Simulation summary

| compound | space group | experiment | functional | result |
|---|---|---|---|---|
| orthorhombic SiP | Cmc21 | band gap = 1.71 eV | DFT-LDA | calculated lowest direct bandgap 1.264 eV |
| Fr2NaLiTe2 | P-4m2 | - | GGA-PBEsol | Debye temperature from elastic constants 122.7 K |
| rhombohedral SrNiCl6 (strontium nickel chloride) | #148 | - | M06-SX | calculated band gap 2.34 eV |
| cubic BaSrMnVO6 | #216 | - | GGA-PBEsol | E_form -2.59 eV atom⁻¹ |